Computed values

Calculations on GaAs (gallium monoarsenide) (#136) with DFT-HSE06 yield a calculated energy band gap of 1.38 eV. When GaAs (phase not stated) is measured, the band gap is 1.4 eV (cesiated surface).
With DFT-HSE06, we obtain for AgCuAl$_{2}$O$_{4}$ (silver copper aluminum oxide) (#187) (biaxial ε$_{∥}$ = +1%, (0001) plane) a calculated energy band gap of 2.49 eV.
Calculations on Mo$_{3}$S$_{5}$Se (#8) with SCAN+rVV10 yield a calculated energy band gap of 0.00 eV.
Calculations on AlB$_{2}$ (aluminium diboride) (#191) (uniaxial [0001] strain of +0.5%) with DFT-HSE06 yield a calculated energy band gap of 0.00 eV.
Calculations on BTe (R3m) with DFT-HSE06 yield a calculated energy band gap of 2.00 eV.
With DFT-HSE06, we obtain for Na2In2TeSe3 (C2) (on the lattice of Ag2In2TeSe3) a calculated energy band gap of 2.50 eV.
Calculations on RbIn$_{2}$BiI$_{6}$ (rubidium indium bismuth iodide) (#146) with DFT-PBEsol yield a calculated energy band gap of 1.26 eV.
With vdW-DF-cx, we obtain for SrZnO$_{2}$ (strontium zincate) (#152) a calculated energy band gap of 2.39 eV. When SrZnO2 (Pnma) is measured, the band gap is 3.95 eV (nanostructure, optical absorption edge).
Calculations on RbBeCl$_{3}$ (rubidium beryllium chloride) (#36) (uniaxial [001] strain of +1.6%) with DFT-PBEsol yield a calculated energy band gap of 5.28 eV.
Calculations on ZnY$_{3}$N (zinc yttrium nitride) (#47) with DFT-HSE06 yield a calculated energy band gap of 0.00 eV.
With DFT-HSE06, we obtain for MoOBr$_{2}$I$_{2}$ (#12) (ε$_{biax}$ = +1.5% in the (001) plane, all other strains zero) a calculated energy band gap of 0.00 eV.
Calculations on SrTiF6 (R-3m) with HISS yield a calculated energy band gap of 7.58 eV.
Calculations on chalcopyrite copper thiogallate with DFT-r2SCAN yield a calculated energy band gap of 1.25 eV. Experimentally, it has a band gap of 2.5 eV (chalcopyrite, 298 K, direct).
With HSE06+D3(BJ), we obtain for AuGaTe$_{2}$ (gold gallium telluride) (#1) a calculated energy band gap of 0.87 eV.
With WC, we obtain for the Hf-Ti-Mo-Au compound HfTiMoAu (#99) a calculated energy band gap of 0.00 eV.
With r2SCANh+SOC, we obtain for Pb$_{2}$Cs$_{2}$BrCl$_{5}$ (#8) a calculated energy band gap of 3.34 eV.
Calculations on Ti2Pt2GeSi (R3m) (-2% biaxial strain in the (0001) plane) with DFT-HSE06 yield a calculated energy band gap of 1.59 eV.
With DFT-HSE06, we obtain for NbTaAu$_{2}$Ag$_{4}$S$_{8}$ (#115) a calculated energy band gap of 2.24 eV.
Calculations on Rb6Cl2I3Br (C2) with DFT-HSE06 yield a calculated energy band gap of 4.91 eV.
Calculations on Zn2PN3 (Cmc21) (-1% uniaxial strain along [100]) with DFT-r2SCAN yield a calculated energy band gap of 3.13 eV. In the lab, unstrained Zn2PN3 (Cmc21) shows a band gap of 3.7 eV (powder, diffuse reflectance).
Calculations on Na$_{2}$PbSnCl$_{6}$ (sodium lead tin chloride) (#146) with HISS yield a calculated energy band gap of 4.55 eV.
Calculations on Al5P2AsN2 (I-4m2) (at 6 GPa) with DD-PBE0 yield a calculated energy band gap of 1.88 eV.
With HISS, we obtain for TiHfCN (#51) a calculated energy band gap of 0.00 eV.
Calculations on Ca$_{2}$LaNbO$_{6}$ (calcium lanthanum niobium oxide) (#146) (biaxial ε$_{∥}$ = -1%, (0001) plane) with GAM yield a calculated energy band gap of 3.64 eV.
With HSE12s+SOC, we obtain for BaSrAu2 (P4/mmm) a calculated energy band gap of 0.00 eV.
With rSCAN, we obtain for the Ti-Al compound TiAl$_{7}$ (#225) a calculated energy band gap of 0.00 eV.
With DFT-HSE06, we obtain for Si$_{2}$SO$_{3}$ (#5) a calculated energy band gap of 6.12 eV.
With r2SCAN+rVV10, we obtain for Pb$_{2}$BiInS$_{5}$ (lead bismuth indium sulfide) (#36) a calculated energy band gap of 1.59 eV.
With DD-RSH-CAM, we obtain for beta-cristobalite-type germanium(IV) oxide (#122) (uniaxial [001] strain of +2.4%) a calculated energy band gap of 8.63 eV. Experiment gives unstrained GeO2 (amorphous) an optical gap of 5.6 eV (absorption edge, fused glass).
Calculations on Ca2SnO4 (Pbam) (at 6 GPa) with DFT-HSE06 yield a calculated energy band gap of 4.74 eV. When Ca2SnO4 (Pbam) at ambient pressure is measured, the band gap is 5.05 eV.
With DFT-HSE06, we obtain for Ca$_{4}$As$_{2}$BrI (#166) (+4.5% [11$\bar{2}$0]/[1$\bar{1}$00] shear strain) a calculated energy band gap of 2.10 eV.
With WC, we obtain for ordered Rb$_{0.75}$K$_{0.25}$I (#65) (biaxial ε$_{∥}$ = -2%, (001) plane) a calculated energy band gap of 3.99 eV.